Calculated properties

We ran DFT (PBEsol) on ordered Ge0.25Si0.75O2 in Cmmm (remark: without LO-TO splitting) and found that its top optical phonon is 899 cm⁻¹.
We ran HSE06 hybrid DFT on B2PAs in P-4m2 (biaxially strained by -0.75% in the (100) plane) (remark: without LO-TO splitting) and found that its top optical phonon is 799 cm⁻¹.
We ran HSE06+D3(BJ) on ordered In0.5Ga0.5S0.75Se0.25 in Cm (+3% biaxial strain in (100), no Poisson relaxation) (remark: without LO-TO splitting) and found that its top optical phonon is 332 cm⁻¹.
When tetragonal zircon BiVO4 in I41/amd is calculated with DFT (PBEsol) (remark: without LO-TO splitting), the top optical phonon is 862 cm⁻¹. As measured, it has a highest zone-centre phonon of 858 cm⁻¹ (Raman).
When ordered In0.125Ga0.625Al0.25As in R3m is calculated with PET-OMAD-S (machine-learned potential) (remark: without LO-TO splitting), the top optical phonon is 361 cm⁻¹.
When NiCu in Pm-3m is calculated with DFT (PBEsol) (remark: without LO-TO splitting), the top optical phonon is 275 cm⁻¹.
We ran HSE06 hybrid DFT on Ag2CuSn in Pmmm (remark: doubtful: it relaxed to a cell whose proportions differ from the given one's by over 8%; without LO-TO splitting) and found that its top optical phonon is 154 cm⁻¹.
We ran r2SCAN meta-GGA on TiNb2Si2C5 in P3m1 (remark: without LO-TO splitting) and found that its top optical phonon is 794 cm⁻¹.
When L12 Pt3Pd (same cell size and shape as Pt3Ag) is calculated with PET-OMat-S (machine-learned potential) (remark: without LO-TO splitting), the top optical phonon is 180 cm⁻¹.
We ran r2SCAN meta-GGA on La2O2Te in I4/mmm (+1.5% uniaxial strain parallel to [110]) (remark: without LO-TO splitting) and found that its top optical phonon is 420 cm⁻¹.
We ran HSE06 hybrid DFT on LaPdInGa2 in I-4m2 (same cell size and shape as LaPdHgGa2) (remark: without LO-TO splitting) and found that its top optical phonon is 245 cm⁻¹.
We ran PET-OMat-S (machine-learned potential) on ordered Mg0.25Hg0.75Se0.25Te0.75 in R3m (biaxially strained by -0.8% in the (0001) plane) (remark: without LO-TO splitting) and found that its top optical phonon is 250 cm⁻¹.
When ordered W1.5Mo0.5AlC in P3m1 is calculated with DFT (PBEsol) (remark: without LO-TO splitting), the top optical phonon is 701 cm⁻¹.
We ran DFT (PBEsol) on Ba3P2O2Se6 in P-3m1 (remark: without LO-TO splitting) and found that its top optical phonon is 1051 cm⁻¹.
When BaPdCuGa in R3m is calculated with r2SCAN meta-GGA (remark: without LO-TO splitting), the top optical phonon is 202 cm⁻¹.
When Cu3Au-type Ni3In is calculated with SevenNet-0 (machine-learned potential) (remark: without LO-TO splitting), the top optical phonon is 225 cm⁻¹.
We ran MACE-MPA-0 (machine-learned potential) on BaCdBiH in P3m1 (remark: without LO-TO splitting) and found that its top optical phonon is 1012 cm⁻¹.
When Al3B2As5 in Imm2 (biaxially strained by -3% in the (100) plane) is calculated with r2SCAN meta-GGA (remark: without LO-TO splitting), the top optical phonon is 655 cm⁻¹.
We ran DFT (PBEsol) on NbTaV in Imma (shear strain of +1.5% between the [100] and [001] directions) (remark: without LO-TO splitting) and found that its top optical phonon is 342 cm⁻¹.
When PdPtBr6 in R-3 is calculated with rev-vdW-DF2 (remark: without LO-TO splitting), the top optical phonon is 202 cm⁻¹.
When BaSr2S3 in Immm is calculated with HSE06 hybrid DFT (remark: without LO-TO splitting), the top optical phonon is 221 cm⁻¹.
When Nb7Ge in Pm-3 is calculated with DFT (PBEsol) (remark: without LO-TO splitting), the top optical phonon is 249 cm⁻¹.
When Ba2LaNbO6 in R-3 is calculated with DFT (PBEsol) (remark: without LO-TO splitting), the top optical phonon is 754 cm⁻¹.
When fluorite-type NiSi2 (biaxially strained by +3.6% in the (111) plane) is calculated with HSE12s (remark: without LO-TO splitting), the top optical phonon is 336 cm⁻¹.
We ran CAM-B3LYP on Mg2PbSiAs4 in I-4 (remark: without LO-TO splitting) and found that its top optical phonon is 390 cm⁻¹.
We ran MACE-MPA-0 (machine-learned potential) on WMnNiAl in F-43m (remark: without LO-TO splitting) and found that its top optical phonon is 308 cm⁻¹.
When Rb2SrMgBi2 in P-4m2 (same cell size and shape as Cs2SrMgBi2) is calculated with DFT-LDA (remark: without LO-TO splitting), the top optical phonon is 179 cm⁻¹.
When CaO in P63/mmc (biaxially strained by +1.5% in the (0001) plane) is calculated with r²SCAN+D4 (remark: without LO-TO splitting), the top optical phonon is 528 cm⁻¹. Experiment gives unstrained CaO (Fm-3m) a highest zone-centre phonon of 311 cm⁻¹.
We ran PET-OMat-S (machine-learned potential) on MnPd2In in Fm-3m (remark: without LO-TO splitting) and found that its top optical phonon is 173 cm⁻¹.
We ran DFT (PBEsol) on YFeB2O6 in R-3 (remark: not the ground state; without LO-TO splitting) and found that its top optical phonon is 1211 cm⁻¹.
We ran PET-MAD-S 1.6 (machine-learned potential) on In2Al3As5 in Imm2 (remark: without LO-TO splitting) and found that its top optical phonon is 352 cm⁻¹.
We ran DFT (PBEsol) on La2LuAlO6 in P21/c (same cell size and shape as La2LuScO6) (remark: without LO-TO splitting) and found that its top optical phonon is 587 cm⁻¹.